Computed values

Ga₃GdO₆ (space group R3) was studied in DFT (r2SCAN), where its net moment equals 0.7 μB per atom. FePrSi (space group P4/nmm) was studied in DFT (PBEsol), where its net moment equals 0.6 μB per atom. Within hybrid DFT (HSE06), BrCaCl₅Mn (space group P1) is found to have a net moment of 0.4 μB per atom. Within hybrid DFT (HSE06), As₄Co₂La₂NiPt (space group C222) is found to have a net moment of 0.4 μB per atom. Within AM05, Au₆TaV (space group Cmmm) is found to have a net moment of 0.3 μB per atom. Cr5Pb (space group Cmmm) was studied in DFT (r2SCAN) (remark: doubtful: it relaxed to a cell whose proportions differ from the given one's by over 8%), where its net moment equals 0.6 μB per atom. Within WC, tetragonal copper nitroprusside (C₅CuFeN₆O) (biaxial ε∥ = +1.2%, (001) plane) is found to have a net moment of 0.1 μB per atom. HfMo₃S₅Te₃ (space group P3m1) was studied in DFT (r2SCAN), where its net moment equals 0.1 μB per atom. Within DFT (PBEsol), Co₂Sb₂VW (space group P4̄m2) is found to have a net moment of 0.5 μB per atom. Heusler Co₂GaMn was studied in WC, where its net moment equals 1.0 μB per atom. As measured, it has a saturation moment per atom of 1.012 μB (L21 full Heusler (Cu2MnAl type), magnetometry). D03 Fe₃Ge (under uniaxial strain of +1.2% in the [111] direction) was studied in DFT (r2SCAN), where its net moment equals 1.8 μB per atom. When unstrained Fe3Ge (Fm-3m) is measured, the saturation moment per atom is 1.323 μB (saturation magnetisation). S₃Se₃Sn₂V (space group P3m1) (at a pressure of 1 GPa) was studied in hybrid DFT (HSE06), where its net moment equals 0.1 μB per atom.